DFT results

When tetragonal YLaPo₂ (P4/mmm) is calculated with r2SCAN-L, the atomic volume is 34.2 Å³ per atom. We ran r²SCAN on orthorhombic SnIn₂TeO₈ (Cmmm) and found that its atomic volume is 12.4 Å³ per atom. We ran HSE on monoclinic MnSc₂Mg₂S₆ (C2/m) and found that its atomic volume is 19.4 Å³ per atom. When orthorhombic Ag₃PSe₄ (Pmn2₁) is calculated with GGA-PBEsol, the atomic volume is 23.3 Å³ per atom. When orthorhombic Mo₂WGe₆ (Fmmm) is calculated with MACE-MPA-0 (machine-learned potential), the atomic volume is 15.6 Å³ per atom. We ran r²SCAN on SrCuSb (P4/nmm) and found that its atomic volume is 25.7 Å³ per atom. We ran r²SCAN on NdOBr (P4/nmm) and found that its atomic volume is 21.6 Å³ per atom. In experiments on it, the volume is 20.49 Å³/atom (diffraction). When hexagonal Ni₆VNb (P6̄m2) is calculated with r²SCAN, the atomic volume is 11.5 Å³ per atom. We ran PET-OMAD-S (machine-learned potential) on Ta2CN (P-6m2) and found that its atomic volume is 11.0 Å³ per atom. When Zr4SiC2P (P-6m2) is calculated with GGA-PBEsol, the atomic volume is 15.6 Å³ per atom. When rhombohedral InScSe₂ (R3̄m) is calculated with SevenNet-0 (machine-learned potential), the atomic volume is 26.2 Å³ per atom. When tetragonal CdPb₃TeSe₃ (P4mm) is calculated with GGA-PBEsol, the atomic volume is 28.4 Å³ per atom. When monoclinic Co₂PtFe₂Mn (P2/m) is calculated with GGA-PBEsol, the atomic volume is 12.1 Å³ per atom. We ran r²SCAN on hexagonal PdPt (P6̄m2) and found that its atomic volume is 15.2 Å³ per atom. When orthorhombic IrBaP (Cmce) is calculated with GGA-PBEsol, the atomic volume is 24.1 Å³ per atom. When monoclinic Mg₃Hg₂Se₃Te₂ (Cm) is calculated with GGA-PBEsol, the atomic volume is 29.7 Å³ per atom. We ran GGA-PBEsol on monoclinic LiRbH₂Br₂Cl₂ (C2) and found that its atomic volume is 24.6 Å³ per atom. We ran GGA-PBEsol on monoclinic In₄CdSb₄Se (Cm) and found that its atomic volume is 33.5 Å³ per atom. We ran TM on tetragonal InZnScLa (P4₂/mmc) and found that its atomic volume is 24.4 Å³ per atom. When cubic Ga₃InPt₂ (Pn3̄m) is calculated with r²SCAN, the atomic volume is 18.7 Å³ per atom. When orthorhombic Ir₆NbTi₅ (Immm) is calculated with GGA-PBEsol, the atomic volume is 14.7 Å³ per atom. When tetragonal Zn₃Au₄Mn (P4/mmm) is calculated with r²SCAN (remark: not the ground state), the atomic volume is 15.9 Å³ per atom. When monoclinic Mo₄W₂Ta₂Ti (C2/m) is calculated with r²SCAN, the atomic volume is 16.2 Å³ per atom. We ran GGA-PBEsol on Ag3AuSn2S4Te2 (P1) and found that its atomic volume is 26.1 Å³ per atom.